Computed values

Compound & Symmetry & Case & Functional & Remark & Result & measured \\
\hline
Mg$_{2}$CdCaSe$_{4}$ & Cm, No. 8 & +2% biaxial strain in the (001) plane & r2SCAN & - & hole effective mass m$_{h}$* harmonically averaged over directions 0.859 m₀; strain-induced change in total energy 3.512 meV/atom; mean in-plane stress (negative in compression) 0.991 GPa & - \\
Sc$_{6}$Fe$_{16}$Ge$_{7}$ & Fm$\bar{3}$m, No. 225 & - & PBE & - & magnetization M 0.25 Bohr magnetons per atom & - \\
PdIn & P$\bar{6}$m2, No. 187 & - & MACE-MPA-0 (machine-learned potential) & - & V/N 18.9 Å3/atom & - \\
Ba8Bi2AsP & Amm2 & - & PBE & - & ΔE$_{f}$ -0.75 eV atom⁻¹ & - \\
HCrO$_{2}$ & Pm, No. 6 & +2.4% uniaxial strain along [001] & PBEsol & - & lattice parameter along the a axis 4.843 Å; unit cell dimension b 2.970 Å; lattice constant c 5.001 Å; D$_{calc}$ 4.215 g/cm3; average nearest-neighbor distance 1.382 Å; shortest Cr nearest-neighbour distance 1.966 Å & unstrained HCrO2 (bracewellite, Pnma): density = 4.286 g/cm³ (X-ray density) \\
hexagonal diamond silicon & P6$_{3}$/mmc, No. 194 & +1.5% biaxial strain in the (0001) plane & LDA & - & hole effective mass m$_{h}$* harmonically averaged over directions 0.254 m₀; strain-induced change in total energy 6.203 meV/atom; mean in-plane stress (negative in compression) 3.236 GPa & unstrained Si (phase not stated): hole mass = 0.16 m_e (smallest effective mass) \\
MnFePdNi$_{5}$ & Amm2, No. 38 & -1.5% biaxial strain in the (001) plane & PET-OMat-S (machine-learned potential) & - & V/N 11.7 Å3/atom & - \\
FeCo$_{7}$ & Cmm2, No. 35 & - & PET-OMat-S (machine-learned potential) & - & V/N 10.9 Å3/atom & - \\
LuCu$_{4}$Al$_{8}$ & I4/mmm, No. 139 & -0.5% biaxial strain in the (001) plane & r2SCAN & - & strain along the (001) plane normal 0.255 % & - \\
SnSiO$_{4}$ & F$\bar{4}$3m, No. 216 & - & r2SCAN & without LO-TO splitting & highest Γ-point phonon frequency 1108 cm-1 & - \\
PdCuAuSn & Pmm2, No. 25 & -3.6% biaxial strain in the (100) plane, other dimensions held & MACE-MPA-0 (machine-learned potential) & - & strain-induced change in total energy 37.09 meV/atom; mean in-plane stress (negative in compression) -11.27 GPa & - \\
V$_{6}$OsGe & Pm$\bar{3}$, No. 200 & -1.5% uniaxial strain along [110] & MACE-MPA-0 (machine-learned potential) & - & V/N 13.3 Å3/atom & - \\
YSc$_{2}$InN$_{4}$ & R3m, No. 160 & -1.2% biaxial strain in the (0001) plane & LDA & - & CBM effective mass 0.38 m₀ & - \\
CrMoN$_{2}$ & P3m1, No. 156 & - & r²SCAN+rVV10 & - & magnetization M 0.46 Bohr magnetons per atom & - \\
sodium hydroxide & Pbcm, No. 57 & +1.5% biaxial strain in the (010) plane, other dimensions held & mBJ & - & CBM effective mass 0.60 m₀ & - \\
Ti$_{2}$PbSnO$_{6}$ & Pmm2, No. 25 & - & PBE & - & V/N 20.5 Å3/atom & - \\
GeSi$_{2}$N$_{4}$ & Pm, No. 6 & -1.5% biaxial strain in the (100) plane & HSE06@PBE & - & calculated min. direct gap 5.188 eV & - \\
SrHfBi$_{2}$Sb$_{2}$ & Aem2, No. 39 & +1.5% biaxial strain in the (100) plane & PBEsol & - & V/N 29.7 Å3/atom & - \\
spinel MgLu$_{2}$S$_{4}$ & - & started as I41/amd & PW91 & - & calculated min. direct gap 1.838 eV & - \\
iron(II) bromide & P4$_{2}$/mnm, No. 136 & - & r2SCAN & not the ground state & magnetization M 1.33 Bohr magnetons per atom & FeBr2 (P-3m1): saturation moment per atom = 1.416 μB (in a saturating field, 4.2 K, magnetization above the metamagnetic transition at 3.15 T) \\
tetragonal barium carbide & - & - & r2SCAN & - & calculated min. direct gap 2.628 eV & - \\
nickel oxide & - & 2D sheet & PBE & - & magnetization M 0.55 Bohr magnetons per atom & - \\
PbFCl & F$\bar{4}$3m, No. 216 & - & WC & - & calculated min. direct gap 4.091 eV & PbFCl (P4/nmm): band gap = 5.2 eV (single crystal, reflection spectroscopy) \\
Pt$_{2}$Pd$_{3}$Ge$_{2}$Sn$_{3}$ & P3m1, No. 156 & - & PET-OMat-S (machine-learned potential) & - & elastic constant C$_{44}$ 17.17 GPa; ν (Hill average) 0.465 & - \\
alpha-yttrium & - & -0.75% uniaxial strain along [11-20] & r²SCAN+rVV10 & - & calculated band gap E$_{g}$ 0.00 eV & unstrained Y (α, P63/mmc): band gap = 0 eV (a metal, no gap) \\
Mn$_{2}$AsPO$_{8}$ & Pc, No. 7 & - & PBE+U & - & largest atomic spin magnetic moment 3.940 μB & - \\
NbMo & Pm$\bar{3}$m, No. 221 & - & PBEsol & - & D$_{calc}$ 9.645 g/cm3; average nearest-neighbor distance 2.764 Å; lattice parameter along the a axis 3.192 Å; mean distance d$_{avg}$ of the 12 nearest atoms from the Mo site 2.907 Å & - \\
Sn3SiGe4 & Cm & +1% biaxial strain in the (001) plane & PBEsol & - & V/N 27.0 Å3/atom & - \\
HgZnS2 & P63mc & - & PBEsol & - & ΔE$_{f}$ -0.45 eV atom⁻¹ & - \\
hcp titanium & - & +5.4% shear strain between [0001] and [1-100] & PBEsol & - & average nearest-neighbor distance 2.769 Å; shortest Ti nearest-neighbour distance 2.769 Å; longest Ti–neighbour distance in the first coordination sphere 2.914 Å & - \\
Ga$_{3}$Al$_{2}$Sb$_{5}$ & C2, No. 5 & - & r2SCAN & - & hole effective mass m$_{h}$* harmonically averaged over directions 0.122 m₀ & - \\
Cs$_{2}$LiAlH$_{6}$ & Fm$\bar{3}$m, No. 225 & - & SevenNet-l3i5 (machine-learned potential) & - & frequency of the lowest Γ-point optical mode (negative values denote imaginary frequencies) -239.1 cm-1 & - \\